Calculated properties

Crystal	Symmetry	Functional	Result	experiment
cesium iodate (CsIO₃)	R3m	PBEsol	a-axis length 6.519 Å; c 8.016 Å	a = 6.605 Å
Cs₂SnP₂Se₆	P2₁/c	optB86b-vdW	a-axis length 10.149 Å; unit-cell parameter b 13.049 Å; c 10.843 Å; β 94.14 degrees	-